First-principles data

crystal & symmetry & system & theory & remark & result & observed \\
\hline
B2NP & R-3m & - & GGA-PBEsol & - & density of electronic states g(E) within roughly 0.2 eV on either side of the Fermi level 0.247 states/eV per atom & - \\
Ti2Co2NiSi4 & P3m1 & +1.5% biaxial strain in the (11-20) plane & GGA-PBEsol & - & density of electronic states g(E) within roughly 0.2 eV on either side of the Fermi level 0.506 states/eV per atom; strain energy 4.385 meV/atom; average in-plane stress (tensile positive) 3.468 GPa & - \\
C1 Nb1 & No. 187 & - & GGA-PBEsol & - & density of electronic states g(E) within roughly 0.2 eV on either side of the Fermi level 0.831 states/eV per atom; mean carrier speed at the Fermi energy 3.627 10⁵ m/s & - \\
Ge2 Si1 Sn3 & No. 44 & -1% biaxial strain in the (001) plane & GGA-PBEsol & doubtful & density of electronic states g(E) within roughly 0.2 eV on either side of the Fermi level 0.086 states/eV per atom & - \\
hcp Ir & - & -3% biaxial strain in the (0001) plane & TPSS & - & density of electronic states g(E) within roughly 0.2 eV on either side of the Fermi level 1.130 states/eV per atom; mean carrier speed at the Fermi energy 5.815 10⁵ m/s; strain energy 58.16 meV/atom; average in-plane stress (tensile positive) -23.95 GPa & - \\
rock-salt ZrN & - & - & GGA-PBE & - & density of electronic states g(E) within roughly 0.2 eV on either side of the Fermi level 0.339 states/eV per atom; mean carrier speed at the Fermi energy 10.06 10⁵ m/s; Voigt–Reuss–Hill shear modulus 151.4 GPa; Hill-averaged Young's modulus 377.9 GPa; second-order elastic constant C11 535.0 GPa; second-order elastic constant C12 107.9 GPa & shear modulus 160 GPa, Young's modulus 510 GPa (fcc), C11 471 GPa (295 K, neutron scattering), C12 88 GPa (295 K, neutron scattering) \\
Au1 La1 Si1 & No. 109 & - & GGA-PBEsol & - & density of electronic states g(E) within roughly 0.2 eV on either side of the Fermi level 0.745 states/eV per atom & - \\
Hf1 Pt1 Se6 V1 & No. 156 & +2% biaxial strain in the (11-20) plane & PBE+D3(BJ) & - & density of electronic states g(E) within roughly 0.2 eV on either side of the Fermi level 0.321 states/eV per atom; degree of spin polarisation around EF 65.51 %; largest on-site spin moment 1.367 Bohr magnetons; strain energy 4.009 meV/atom; average in-plane stress (tensile positive) 1.651 GPa & - \\
Pd4 Se1 & No. 114 & - & SCAN & - & density of electronic states g(E) within roughly 0.2 eV on either side of the Fermi level 0.441 states/eV per atom & - \\
W3Al & Immm & - & GGA-PBE & - & density of electronic states g(E) within roughly 0.2 eV on either side of the Fermi level 0.672 states/eV per atom; mean carrier speed at the Fermi energy 3.971 10⁵ m/s & - \\
Se4 Sn1 W1 & - & two-dimensional crystal & GGA-PBEsol & - & density of electronic states g(E) within roughly 0.2 eV on either side of the Fermi level 0.439 states/eV per atom & - \\
Ge1 Ni2 Pt2 Si3 & No. 6 & - & GGA-PBE & - & density of electronic states g(E) within roughly 0.2 eV on either side of the Fermi level 0.276 states/eV per atom & - \\